Simulation summary

crystal & space group & system & method & remark & result & observed \\
\hline
Hg$_{3}$S$_{2}$Se & P-3m1, No. 164 & - & WC & doubtful & N(E$_{F}$) 0.450 states/eV per atom & - \\
orthorhombic VRe2Sn & Ama2, #40 & on the lattice of VMn2Sn & PBE & - & N(E$_{F}$) 0.796 states/eV per atom & - \\
rock-salt VC & - & - & PBEsol & - & N(E$_{F}$) 0.527 states/eV per atom; Fermi-surface average of v$_{F}$ 4.920 10⁵ m/s & - \\
GaAu$_{2}$Gd$_{2}$Sb & P-6m2, No. 187 & - & r2SCAN & - & N(E$_{F}$) 0.456 states/eV per atom; highest spin moment of any atom 7.116 μB & - \\
WNb & Cmmm, No. 65 & - & PBE & - & N(E$_{F}$) 0.612 states/eV per atom; Fermi-surface average of v$_{F}$ 7.560 10⁵ m/s & - \\
Ni$_{3}$FeB$_{4}$ & Pm, No. 6 & - & PBEsol & - & N(E$_{F}$) 0.427 states/eV per atom; spin polarization around the Fermi energy -8.52 %; highest spin moment of any atom 0.583 μB & - \\
CoAg & R-3m & at 12 GPa & PBEsol & - & N(E$_{F}$) 1.104 states/eV per atom; Fermi-surface average of v$_{F}$ 3.465 10⁵ m/s; spin polarization around the Fermi energy -76.09 %; highest spin moment of any atom 1.818 μB & - \\
Re$_{2}$VAl & F-43m, No. 216 & - & rSCAN & - & N(E$_{F}$) 0.854 states/eV per atom; Fermi-surface average of v$_{F}$ 4.030 10⁵ m/s & - \\
rutile MoO$_{2}$ & P4$_{2}$/mnm, No. 136 & - & r2SCAN & - & N(E$_{F}$) 0.181 states/eV per atom; spin polarization around the Fermi energy 100 %; highest spin moment of any atom 1.160 μB & - \\
CuBa$_{2}$Te$_{3}$ & P-6, No. 174 & at 4 GPa & PBEsol & doubtful & N(E$_{F}$) 1.401 states/eV per atom & - \\
ZnPtGe$_{2}$ & P-3m1, No. 164 & on the lattice of PtZnSn2 & PBEsol+SOC & - & N(E$_{F}$) 0.421 states/eV per atom; Fermi-surface average of v$_{F}$ 6.771 10⁵ m/s & - \\
Ga$_{2}$Ca & I4$_{1}$/amd, No. 141 & - & PBE & - & N(E$_{F}$) 0.511 states/eV per atom & - \\
Co$_{2}$LaAs$_{2}$ & I4/mmm, No. 139 & - & LDA & - & N(E$_{F}$) 0.593 states/eV per atom; spin polarization around the Fermi energy -4.15 %; highest spin moment of any atom 0.723 μB & - \\
ZnNiGe$_{2}$ & P-3m1, No. 164 & - & PBEsol & - & N(E$_{F}$) 0.399 states/eV per atom; Fermi-surface average of v$_{F}$ 8.008 10⁵ m/s; arithmetic mean of the Voigt and Reuss shear moduli 40.78 GPa; Young's modulus (Voigt–Reuss–Hill average) 107.8 GPa; c$_{11}$ 154.4 GPa; c$_{12}$ 92.48 GPa & - \\
LaYPt4Ga4 & P4mm & at 16 GPa & PBE & doubtful & N(E$_{F}$) 0.551 states/eV per atom & - \\
Ni & Cmcm, No. 63 & - & LDA & - & N(E$_{F}$) 1.713 states/eV per atom; Fermi-surface average of v$_{F}$ 2.173 10⁵ m/s; spin polarization around the Fermi energy -75.53 %; highest spin moment of any atom 0.631 μB & Ni (Fm-3m): ordered moment 0.6 μB (for Ni, reduced to saturation at 0 K) \\
rock-salt HfN & Fm-3m, No. 225 & - & optB86b-vdW & - & N(E$_{F}$) 0.309 states/eV per atom; Fermi-surface average of v$_{F}$ 10.83 10⁵ m/s & - \\
Ga$_{2}$Ba & P6/mmm, No. 191 & on the lattice of CaGa2 & PBEsol & doubtful & N(E$_{F}$) 1.299 states/eV per atom & - \\
AuCdP$_{3}$ & C2/m, No. 12 & -3% biaxial strain in the (010) plane & PBE+D3(BJ) & - & N(E$_{F}$) 0.226 states/eV per atom & - \\
Ag$_{4}$ScMg$_{3}$ & Im-3m, No. 229 & - & vdW-DF2 & - & N(E$_{F}$) 0.673 states/eV per atom & - \\
Zr$_{2}$CN & P4/mmm, No. 123 & +0.75% uniaxial strain along [100] & LDA & - & N(E$_{F}$) 0.244 states/eV per atom; Fermi-surface average of v$_{F}$ 7.943 10⁵ m/s & - \\
PbIn & R-3m, No. 166 & - & PBEsol & - & N(E$_{F}$) 0.451 states/eV per atom; Fermi-surface average of v$_{F}$ 12.52 10⁵ m/s; arithmetic mean of the Voigt and Reuss shear moduli 5.52 GPa; Young's modulus (Voigt–Reuss–Hill average) 15.84 GPa; c$_{11}$ 51.39 GPa; c$_{12}$ 36.24 GPa & - \\
AuSbS$_{2}$ & C2/m, No. 12 & at 4 GPa & PBE & - & N(E$_{F}$) 0.235 states/eV per atom & - \\
δ-TaN & Fm-3m, No. 225 & - & PBE & doubtful & N(E$_{F}$) 0.368 states/eV per atom & - \\
NbVN$_{2}$ & P-6m2, No. 187 & +3% biaxial strain in the (11-20) plane & PBEsol & - & N(E$_{F}$) 0.290 states/eV per atom; Fermi-surface average of v$_{F}$ 3.001 10⁵ m/s & - \\
Co$_{2}$V & P-3m1, No. 164 & - & RPBE & - & N(E$_{F}$) 1.367 states/eV per atom; Fermi-surface average of v$_{F}$ 2.606 10⁵ m/s; spin polarization around the Fermi energy -29.81 %; highest spin moment of any atom 0.957 μB & - \\
VO$_{2}$(R) & - & - & r2SCAN & - & N(E$_{F}$) 0.403 states/eV per atom; spin polarization around the Fermi energy 100 %; highest spin moment of any atom 1.107 μB & - \\
ordered Sn$_{0.5}$Ge$_{0.5}$ & R-3m, No. 166 & - & LDA & - & N(E$_{F}$) 0.189 states/eV per atom & - \\
Ti2AgCu & P4mm & +1.5% biaxial strain in the (001) plane & LDA & - & N(E$_{F}$) 0.629 states/eV per atom; Fermi-surface average of v$_{F}$ 3.626 10⁵ m/s & - \\
VTaC$_{2}$ & P-6m2, No. 187 & at 3 GPa & LDA & - & N(E$_{F}$) 0.408 states/eV per atom; Fermi-surface average of v$_{F}$ 4.510 10⁵ m/s & - \\
CoSb$_{6}$Te$_{2}$ & P-62m, No. 189 & - & r2SCAN & - & N(E$_{F}$) 0.579 states/eV per atom & - \\
rock-salt ZrN & Fm-3m & - & PBE & - & N(E$_{F}$) 0.318 states/eV per atom; Fermi-surface average of v$_{F}$ 10.68 10⁵ m/s & - \\